Within r2SCAN+D3(BJ), YSc2InN4 (I-4m2) is found to have a computed direct band gap of 1.162 eV.
Within PBEsol, Mg4SnGe (P4/mmm) is found to have a C44 of 35.07 GPa, a ν_VRH of 0.221, a longitudinal sound velocity vl (polycrystalline) of 5.195 km/s, a shear sound speed (polycrystalline) of 3.110 km/s and an elastic-constant Debye temperature TD of 358.0 K.
CuBiO2 (P4mm) was studied in PBE+D3(BJ), where its mean atomic volume equals 14.1 Å3/atom.
Within MS2, Ag4AsCl (R-3m) (remark: doubtful: it includes the strain energy of another functional's geometry) is found to have an enthalpy of formation of 0.10 eV/atom.
Within PBEsol, CdZn2SeTe2 (P3m1) is found to have an enthalpy of formation of -0.42 eV/atom.
AgAuCl2 (R-3m) was studied in PET-MAD-S 1.6 (machine-learned potential), where its lowest ω_opt(Γ) (< 0 if imaginary) equals -85.06 cm⁻¹.
Sr2CdAlBi4 (I-4m2) ((001)-plane biaxial strain: -3%) was studied in PBE, where its computed electronic band gap equals 0.00 eV.
Experimentally, CuV2S4 (cubic spinel, Fd-3m) at ambient pressure has a = 9.8 Å. Experimentally, CuV2S4 (spinel, Fd-3m) at ambient pressure has a density of 4.12 g/cm³ (X-ray density). Within PBEsol, spinel CuV2S4 (at a pressure of 4.5 GPa) is found to have a unit cell dimension a of 9.530 Å, a mass density of 4.508 g/cc, a mean nearest-neighbour distance of 2.197 Å, a shortest bond length from V to its first coordination sphere of 2.339 Å, a first-shell V bond distance (max.) of 2.339 Å and a volume change of -6.275 %.
Experiment gives unstrained LiAg3O2 (Ibam) a volume of 14.10 Å³/atom (diffraction). LiAg3O2 (Ibam) ((001)-plane biaxial strain: -1%) was studied in PBE, where its mean atomic volume equals 14.3 Å3/atom.
Within PBEsol, La3Al (Pm-3m) is found to have a D(E) averaged from about 0.2 eV below to about 0.2 eV above EF of 1.234 states/eV per atom.
Within rev-vdW-DF2, WO2 (tungsten dioxide) (R3m) is found to have a Hill-averaged shear modulus GH of 62.88 GPa, a Young's modulus (Voigt–Reuss–Hill average) of 158.2 GPa, a C11 of 528.0 GPa, a C12 of 174.7 GPa and a C13 of 13.04 GPa.
AsGaS2Te (Imm2) was studied in PET-MAD-S 1.6 (machine-learned potential) (remark: doubtful: it relaxed to a cell whose proportions differ from the given one's by over 8%; without LO-TO splitting), where its ω_max(Γ) equals 346 cm⁻¹.
LuHfNO2 (Pmma) was studied in mBJ, where its electron effective mass equals 0.52 m_e.
Nb4CAs3 (Pmmm) was studied in SevenNet-0 (machine-learned potential), where its mean atomic volume equals 16.3 Å3/atom.
Y2InN3 (I4/mmm) (at the lattice parameters of Sc2InN3) was studied in LAK, where its computed electronic band gap equals 1.15 eV.
Within PBE, RbBSe3 (P21/c) (+0.8% biaxial strain in the (100) plane) is found to have a hole effective mass mh* harmonically averaged over directions of 1.366 m_e, an E_strained − E_unstrained of 0.437 meV per atom and a direction-averaged in-plane stress σip (positive for tension) of 0.291 GPa.
A sheet of PtSSe was studied in PBEsol (remark: doubtful), where its electron affinity equals 4.85 eV.
Within PBE, Li2TaNbO6 (R-3) (at a pressure of 12 GPa) (remark: doubtful) is found to have a hole effective mass mh* harmonically averaged over directions of 0.820 m_e.
Within PBE, TiSiC2 (R3m) (uniaxial [0001] strain of -2%) is found to have a unit cell dimension a of 3.206 Å, a unit-cell edge length c of 15.79 Å, a mass density of 3.543 g/cc, a mean nearest-neighbour distance of 1.928 Å, a shortest bond length from Si to its first coordination sphere of 1.888 Å and a first-shell Si bond distance (max.) of 1.935 Å.
Within PBE+U, LiMnSbO4 (P4_322) is found to have a unit cell dimension a of 6.250 Å and a unit-cell edge length c of 8.723 Å.
omega-tungsten diboride ((10-10) in-plane biaxial strain of -2.4%, no out-of-plane cell relaxation) was studied in LDA, where its D(E) averaged from about 0.4 eV below to about 0.4 eV above EF equals 0.239 states/eV per atom, its E_strained − E_unstrained equals 30.59 meV per atom and its direction-averaged in-plane stress σip (positive for tension) equals -24.41 GPa.
PtCoGeSi (Pm) was studied in PW91 (remark: doubtful: it includes the strain energy of another functional's geometry), where its enthalpy of formation equals -0.47 eV/atom.
Within SevenNet-0 (machine-learned potential), CrFePd6 (I4mm) (remark: without LO-TO splitting) is found to have an ω_max(Γ) of 184 cm⁻¹.
Within LDA, VSeTe (P-3m1) is found to have a maximum atom-resolved spin moment of 0.712 μB.